Calculated properties

eta-TiNi3 (space group P63/mmc) by BLYP → formation energy -0.49 eV/atom [experiment: formation enthalpy = -168.8 kJ/mol (298 K, direct synthesis calorimetry)]
ZnO by r²SCAN+D4 → formation energy -1.67 eV/atom [experiment: formation enthalpy = -348.28 kJ/mol, or -1.8048 eV/atom (zincite, 298 K)]
Tl2Te (space group C2/c) by DFT-r2SCAN → formation energy -0.36 eV/atom [experiment: formation enthalpy = -19.2 kcal/mol (298 K)]
MgTe2O5 (space group Pbcn) by HSE06+D3 → formation energy -1.53 eV/atom
Ce2O3 (space group P-3m1) by r²SCAN0 → formation energy -3.80 eV/atom [experiment: formation enthalpy = -429.31 kcal/mol (hexagonal, 298.15 K, oxygen bomb calorimetry)]
α-SnO (space group #129) by DFT-PBE → formation energy -1.26 eV/atom [experiment: formation enthalpy = -285.8 kJ/mol (romarchite)]
YNiSb (space group F-43m) by BLYP → formation energy -0.89 eV/atom
Cs3Sb2I9 (space group #164) by r²SCAN0 → formation energy -1.07 eV/atom
B2 LuIr (space group #221) by DFT-r2SCAN → formation energy -0.99 eV/atom [experiment: formation enthalpy = -171 kJ/mol (298 K, high temperature calorimetry)]
NbIr (space group P4/mmm) by SCAN → formation energy -0.68 eV/atom
filled skutterudite CeRu4Sb12 by DFT-PBE → formation energy -0.32 eV/atom
RbY(TeO3)2 (space group Pnma) by HSE06+D3 → formation energy -1.97 eV/atom
CsCdAuS2 (space group #67) by PBE0 → formation energy -0.84 eV/atom
CuSiO3·H2O (space group R-3) by PBE0 → formation energy -1.68 eV/atom [experiment: formation enthalpy = -324.8 kcal/mol for CuSiO3(H2O) (dioptase)]
B3 BeSe by PBE0 → formation energy -0.94 eV/atom
lawrencite (FeCl2) (space group R-3m) by LAK → formation energy -1.24 eV/atom [experiment: formation enthalpy = -341.8 kJ/mol (298 K, review of thermochemical data)]
Ir2S3 (space group #60) by BEEF-vdW → formation energy -0.33 eV/atom [experiment: formation enthalpy = -234 kJ/mol]
beta-LiAl by revPBE → formation energy -0.17 eV/atom [experiment: formation enthalpy = -0.252 eV/atom (experimental value quoted from Barin's thermochemical tables)]
Cr5B3 (space group #140) by HSE06+D3 → formation energy 0.04 eV/atom [experiment: formation enthalpy = -248.9 kJ/mol (tetragonal, 298 K)]
δ-NaAsSe2 by SCAN → formation energy -0.64 eV/atom
Ag2In2GeSe6 (space group #9) by BEEF-vdW → formation energy -0.37 eV/atom
CsCl-type TmAu by vdW-DF2 → formation energy -0.94 eV/atom
BiCuOSe (space group #129) by optB86b-vdW → formation energy -0.72 eV/atom
monoclinic CrS by optB86b-vdW → formation energy -0.57 eV/atom [experiment: formation enthalpy = -155.6 kJ/mol (monoclinic, 298 K)]
rock-salt TaC (space group #225) by DFT-PBE → formation energy -0.59 eV/atom [experiment: formation enthalpy = -0.74 eV/atom (fcc metal sublattice, 298 K)]
BaHo2ZnO5 (space group Pnma) by DFT-HSE06 → formation energy -3.01 eV/atom
Ti2InC MAX phase by revPBE+D3 → formation energy -0.72 eV/atom
OsAl2 (space group #139) by HSE06+D3 → formation energy -0.76 eV/atom
NaCeP2Se6 (space group #14) by DFT-PBEsol → formation energy -0.73 eV/atom
CaAl2Si2O7(OH)2·H2O (space group Cmcm) by revPBE+D3 → formation energy -2.34 eV/atom [experiment: formation enthalpy = -1162.6 kcal/mol for CaAl2Si2O8(H2O)2 (lawsonite)]
cubic ThO2 by revPBE → formation energy -3.71 eV/atom [experiment: formation enthalpy = -1221.7 kJ/mol (298 K)]
CsPbI2Br (space group #62) by optB88-vdW → formation energy -1.17 eV/atom